crystal  symmetry  method  volume [Å³/atom]  observed
tetragonal CsGaTe$_{2}$  P4$_{2}$/m  vdW-DF3-opt2  51.9  CsGaTe2 (C2/c): volume 38.40 Å³/atom (diffraction)
trigonal Cu$_{2}$Al$_{3}$  P-3m1  hybrid DFT (HSE06)  14.8  -